{"formula": "NbMo7", "sg": "P4/mmm", "xc": "DFT (LDA)", "calculated band gap [eV]": 0.00}
{"formula": "Co2Pt2Cu3", "sg": "C2/m", "case": "+1.5% biaxial strain in the (001) plane, other dimensions held", "xc": "DFT-HSE06", "calculated band gap [eV]": 0.00}
{"formula": "Pb3STeSe", "sg": "C2/m", "case": "-1.2% biaxial strain parallel to (100)", "xc": "DFT-r2SCAN", "calculated band gap [eV]": 0.63}
{"formula": "AgAuIn2Te4", "sg": "I-42m", "xc": "DFT-r2SCAN", "calculated band gap [eV]": 0.00}
{"formula": "ordered Mg0.5Cd0.5Se", "sg": "P-4m2", "xc": "DFT-HSE06", "calculated band gap [eV]": 2.43}
{"formula": "Pb2Hg2SeTe3", "sg": "P-4m2", "xc": "HSEsol", "calculated band gap [eV]": 0.97}
{"formula": "C6H6S6", "sg": "P2_1/c", "case": "at p = 1.5 GPa", "xc": "HISS", "calculated band gap [eV]": 3.88}
{"formula": "ordered PbZnSe1.5Te0.5", "sg": "P3m1", "xc": "PBEsol0", "calculated band gap [eV]": 1.52}
{"formula": "Zn6S2Te3Se", "sg": "P1", "xc": "DFT-HSE06", "calculated band gap [eV]": 2.16}
{"formula": "Li2GaMnSe4", "sg": "P2/m", "case": "no spin", "xc": "DFT (LDA)", "calculated band gap [eV]": 0.00}
{"formula": "titanium orthosilicate (TiSiO4)", "sg": "I-4m2", "xc": "sX-LDA", "calculated band gap [eV]": 3.63}
{"formula": "NbHf2SiC4", "sg": "P3m1", "xc": "DFT-HSE06", "calculated band gap [eV]": 0.00}
{"formula": "LiZr3O6", "sg": "Cm", "xc": "DFT-HSE06", "calculated band gap [eV]": 0.00}
{"formula": "Co3Zn2Ga", "sg": "P-3m1", "xc": "DFT-PBEsol", "calculated band gap [eV]": 0.00}
{"formula": "ScTiP2", "sg": "P4/mmm", "xc": "OFR2", "calculated band gap [eV]": 0.00}
{"formula": "monoclinic yttrium niobate", "case": "under +2.25% shear between [100] and [010]", "xc": "DFT (LDA)", "calculated band gap [eV]": 3.59, "measured": "unstrained YNbO4 (C2/c): band gap 4.1 eV (powder, absorption edge and luminescence excitation)"}
{"formula": "Ti6O", "sg": "P-31m", "case": "-3.6% biaxial strain in the (11-20) plane, other dimensions held", "xc": "DFT-PBEsol", "calculated band gap [eV]": 0.00}
{"formula": "Rb4AuI2Cl", "sg": "P2/m", "xc": "RS-DDH", "calculated band gap [eV]": 5.07}
{"formula": "TiCoCu", "sg": "I4mm", "xc": "TM", "calculated band gap [eV]": 0.00}
{"formula": "Cs2CdSnTeSe3", "sg": "Cm", "xc": "PBE0", "calculated band gap [eV]": 3.16}
{"formula": "C8H6N2O2Te4", "sg": "P-1", "case": "-1% biaxial strain in the (010) plane", "xc": "v2-sregTM", "calculated band gap [eV]": 0.00}
{"formula": "VRuCoAl", "sg": "P4mm", "case": "cell parameters taken from VRuCoGa", "xc": "mBEEF", "calculated band gap [eV]": 0.00}
{"formula": "C16H10ZnN4O2", "sg": "P-1", "case": "at p = 3 GPa", "xc": "LAK", "calculated band gap [eV]": 2.49}
{"formula": "PtSbSe", "sg": "Pmn2_1", "xc": "HSEsol", "calculated band gap [eV]": 0.00}
{"formula": "CuNCO", "sg": "P21/m", "case": "+1.5% biaxial strain in the (001) plane, other dimensions held", "xc": "GW (G0W0 from HSE06)", "calculated band gap [eV]": 5.26}
{"formula": "SrMg2NiF8", "sg": "P2/m", "case": "++− spin pattern", "xc": "rVV10+U", "calculated band gap [eV]": 5.61}
{"formula": "RhSbTe", "sg": "Pmn2_1", "xc": "DFT-HSE06", "calculated band gap [eV]": 0.00}
{"formula": "LuPdAl", "sg": "Pnma", "xc": "BEEF-vdW", "calculated band gap [eV]": 0.00}
{"formula": "In4Al2P5As", "sg": "P3m1", "case": "+1.6% biaxial strain parallel to (0001)", "xc": "HSEsol", "calculated band gap [eV]": 1.44}
{"formula": "B2S2O9", "sg": "C2", "case": "at 3 GPa", "xc": "r2SCAN+D3(BJ)", "calculated band gap [eV]": 7.88}
{"formula": "C7H4BrNS", "sg": "P21", "case": "at 4.5 GPa", "xc": "r2SCAN0", "calculated band gap [eV]": 3.82}
{"formula": "Pd2In3", "sg": "P-3m1", "case": "-1.2% biaxial strain in the (0001) plane", "xc": "DFT-PBEsol", "calculated band gap [eV]": 0.00}